{"compound": "PbSiP2", "space_group": "P3m1, No. 156", "method": "r2SCAN+rVV10", "calculated smallest direct gap [eV]": 1.060}
{"compound": "rock-salt RbH", "space_group": "Fm-3m, No. 225", "method": "HSE06@PBE", "calculated smallest direct gap [eV]": 3.820, "experimental value": "band gap 4.91 eV (powder, optical transmission)"}